Calculated properties

Formula & Symmetry & Case & Functional & Result & experimental value \\
\hline
Co$_{2}$B & I4/mcm, no. 140 & - & vdW-DF & density of states within about 0.4 eV of the Fermi level 1.050 states/eV per atom; spin polarisation near the Fermi level -50.45 %; largest spin moment on one atom 0.966 μB & ordered moment 0.8 μB (tetragonal CuAl2-type, for Co) \\
Cu$_{2}$SnCl$_{6}$ & R$\bar{3}$, no. 148 & - & MGGAC & electron effective mass 0.65 electron masses & - \\
Ti$_{3}$Ta & Imm2, no. 44 & - & HSE06 & density of states within about 0.2 eV of the Fermi level 0.804 states/eV per atom; mean Fermi velocity 3.809 10⁵ m/s & - \\
Au3Cu & Pm-3m & Mo substituting for Au, 1 in 24 & PBEsol & density of states within about 0.4 eV of the Fermi level 0.396 states/eV per atom; spin polarisation near the Fermi level -1.01 %; net spin moment of the cell 2.201 μB; largest spin moment on one atom 1.387 μB & - \\
Sc5AsTe5 & C2/m & - & r2SCAN & lattice constant a 12.94 Å; lattice constant b 5.806 Å; lattice constant c 8.164 Å; density 5.360 g/cm³; mean distance to the nearest neighbour 2.813 Å; β of the conventional cell 108.7 ° & - \\
Pt$_{5}$Au$_{4}$ & I4/mmm, no. 139 & neutral Au vacancy (V$_\text{Au}$), supercell size: 27 atoms & r2SCAN & mean outward shift of the defect site's first shell of neighbours -0.060 Å; largest shift of a host atom 0.102 Å & - \\
MnCr$_{2}$O$_{8}$ & - & isolated sheet & HSE12 & ionization energy 10.23 eV & - \\
Ca$_{4}$IrO$_{6}$ & R$\bar{3}$c, no. 167 & P at the O position (P$_\text{O}$), x_P = 8.33% & r2SCAN & computed widest gap near the Fermi level 1.063 eV; computed gap between filled and empty levels 0.212 eV & - \\
InAl3P2As2 & R3m & (11-20) surface, 4.0 Å film & HSE12+SOC & ionization energy 6.35 eV & - \\
TiSn$_{3}$S$_{5}$Se$_{3}$ & P1, no. 1 & neutral Se vacancy (V$_\text{Se}$) (site 1 of 3), supercell size: 24 atoms & HSE06+D3(BJ) & density of states within about 0.4 eV of the Fermi level 0.044 states/eV per atom & - \\
UIr$_{3}$B$_{2}$ & P6/mmm, no. 191 & - & PBEsol & density of states within about 0.4 eV of the Fermi level 1.101 states/eV per atom; spin polarisation near the Fermi level 64.47 %; largest spin moment on one atom 1.863 μB & - \\
Ti$_{3}$TaGa$_{2}$C$_{2}$ & P3m1, no. 156 & (11$\bar{2}$0) facet, film 6.1 angstroms in thickness & PBEsol & computed band gap 0.00 eV & - \\
Hf$_{4}$TiN$_{5}$ & I4/m, no. 87 & (110) facet, film 10.0 angstroms in thickness & PBEsol & density of states within about 0.2 eV of the Fermi level 0.411 states/eV per atom & - \\
Y4ScSb5 & I4/m & (100) surface, 4.8 Å film & HSE06 & computed band gap 0.64 eV & - \\
CdSn$_{5}$TeS$_{5}$ & Cm, no. 8 & - & PBEsol & formation energy -0.41 eV per atom & - \\
Gd3CuO6 & P-1 & - & PBEsol & volume 13.1 Å³ per atom & - \\